Computed values

magnesium metasilicate (MgSiO3) (C2/m, no. 12)
functional: DFT (r2SCAN)
shear modulus: 77 GPa
Young's modulus: 202 GPa
measured: MgSiO3 (orthorhombic perovskite (Pbnm), Pnma): shear modulus 175 GPa (300 K, Brillouin light scattering); MgSiO3 (phase not stated): Young's modulus 90 GPa (ceramic)

LiLaO2 (P4/mmm, no. 123)
functional: DFT (r2SCAN)
shear modulus: 64 GPa
Young's modulus: 165 GPa

Ta2Mn3Co (P63/mmc)
functional: DFT (r2SCAN)
shear modulus: 109 GPa
Young's modulus: 268 GPa

Fe3AlO6 (Ia-3, no. 206)
functional: r2SCAN+U
shear modulus: 98 GPa
Young's modulus: 254 GPa

ordered MnGe0.5Si0.5 (P21, no. 4)
functional: DFT (r2SCAN)
shear modulus: 91 GPa
Young's modulus: 226 GPa

B34O9S28 (R3)
functional: r2SCAN+rVV10
shear modulus: 38 GPa
Young's modulus: 93 GPa

Co4Ni7Zn (P4/mmm, no. 123)
functional: DFT (r2SCAN)
shear modulus: 77 GPa
Young's modulus: 206 GPa

CoPd7Be8 (Pm-3m, no. 221)
functional: DFT (r2SCAN)
shear modulus: 86.2 GPa
Young's modulus: 224 GPa

ordered Cs2Hg0.5Cd0.5As0.5P0.5 (R3m, no. 160)
functional: DFT (r2SCAN)
shear modulus: 6 GPa
Young's modulus: 17 GPa

Cu2FeRh3O7 (P-1, no. 2)
functional: r2SCAN+U
shear modulus: 44 GPa
Young's modulus: 118 GPa

Y3PdH5 (Pmmm, no. 47)
functional: DFT (r2SCAN)
shear modulus: 43 GPa
Young's modulus: 112 GPa

FeWBr3Cl3 (Cc, no. 9)
functional: r2SCAN+U+rVV10
shear modulus: 10 GPa
Young's modulus: 24 GPa

CuRu2O6 (Pbcn)
functional: r2SCAN+U
shear modulus: 60 GPa
Young's modulus: 161 GPa

V3Mn2Fe (P-3m1, no. 164)
functional: DFT (PBEsol)
shear modulus: 115 GPa
Young's modulus: 301 GPa

Mg2SnF6 (P-31m, no. 162)
functional: DFT (r2SCAN)
shear modulus: 29 GPa
Young's modulus: 77 GPa

Mg7VO8 (P4/mmm, no. 123)
functional: r2SCAN+U
shear modulus: 131 GPa
Young's modulus: 313 GPa